Simulation summary

DFT (PBE) predicts that the (0001) surface of alpha-quartz SiO2 (P3121) (5.5 Å film) has a γ_surf of 2.21 J m⁻². Experiment gives SiO2 (quartz, P3121) a mean surface energy of 0.78 J/m² (powder).
r2SCAN meta-GGA gives a zinc-for-platinum substitution (next to 5 Ge, 4 Ni and 1 Si) in Pt₂Ni₂SiGe₃ (Pm) (1/8 substitution) a DOS within ~0.4 eV of E_F of 0.329 states/eV per atom.
HSE06 hybrid DFT gives an InAlO₃(101̄0) slab (P6₃/mmc) (t_film = 11.3 Å) a calculated lowest direct band-gap energy E_dir of 2.932 eV.
DFT-LDA gives Ta2AsP (Imm2) a lattice constant a of 3.328 Å, a unit cell dimension b of 3.366 Å, a c-axis length of 11.37 Å, a crystallographic density D_x of 12.20 g/cm^3, an average nearest-neighbor distance of 2.520 Å and a minimum distance between any two atoms of 2.493 Å.
DFT (PBEsol) predicts that a gold-for-nickel substitution in Hf₂PtNiGe₂ (P4̄m2) (1/4 substitution) (remark: doubtful: it includes the strain energy of another functional's geometry) has a substitution energy of 1.36 eV.
DFT (PBEsol) predicts that a ferroelectric LiNbO₃(112̄0) slab (t_film = 10.3 Å) has an ionization energy of 6.99 eV.
PET-OMat-S+D3(BJ) (machine-learned potential) predicts that 3R-WS₂ (R3m) has an atomic volume of 17.6 Å³/atom. Experimentally, it has a volume of 17.74 Å³/atom (diffraction).
PET-MAD-S 1.6 (machine-learned potential) predicts that a neutral zirconium-on-hafnium antisite in ordered Hf₀.₅Zr₀.₅N (P6̄m2) (36-atom simulation cell, with respect to the elemental phases) has an energy of formation of -0.12 eV.
DFT (PBEsol) predicts that ZrTi₃Si₃Ge (Pm) (at a (001) biaxial strain of +2.4%, indices referred to the ordered structure's axes) has a DOS within ~0.4 eV of E_F of 0.449 states/eV per atom.
DFT (PBEsol) predicts that a TaWN₂(112̄0) slab (P6̄m2) (t_film = 7.2 Å) has a γ_surf of 2.49 J m⁻².
HSE06 hybrid DFT predicts that a neutral silicon vacancy (site 2 of 7) in HfSi₇C₈ (Pm) (cell size N_atoms = 32) (remark: doubtful: the cell, or its vacuum, may be too small for this result) has a calculated widest DOS gap near the Fermi level E_F of 2.283 eV and a calculated highest occupied to lowest unoccupied eigenvalue gap of 2.283 eV.
MACE-MPA-0+D3(BJ) (machine-learned potential) gives tetragonal SrTiO₃ (I4/mcm) an atomic volume of 12.0 Å³/atom. In experiments on SrTiO3 (I4/mcm), the volume is 11.84 Å³/atom (diffraction).